Crystal, Space group, System, measured, Functional, Result
NbErS₄, No. 119, -, -, PW91, density of states within about 0.2 eV of the Fermi level 0.144 states/eV per atom
VO₂, No. 87, under 15 GPa pressure, VO2 (P21/c) at ambient pressure: volume = 9.84 Å³/atom (diffraction), SevenNet-0 (machine-learned potential), volume 11.0 Å³/atom
Mo₂ZrHfSi₂, No. 26, biaxially strained by +0.8% in the (001) plane, -, DFT-LDA, density of states within about 0.4 eV of the Fermi level 0.489 states/eV per atom
SiGe, P-6m2, -, -, GGA-PBEsol, volume 21.4 Å³/atom
ReTe₂, No. 194, -, -, TPSS, density of states within about 0.2 eV of the Fermi level 0.884 states/eV per atom
Cd₃MgO₄, No. 156, -, -, GGA-PBEsol, lowest optical phonon at the zone centre (negative if imaginary) 39.13 cm⁻¹
InF₃, No. 221, -, InF3 (R-3c): band gap = 8.2 eV, GGA-PBE, theoretical band gap 3.58 eV
GaInAsSb, P3m1, -0.75% biaxial strain in the (0001) plane, -, GGA-PBE, "energy relative to the unstrained cell 1.063 meV/atom; mean in-plane stress, positive in tension -0.769 GPa"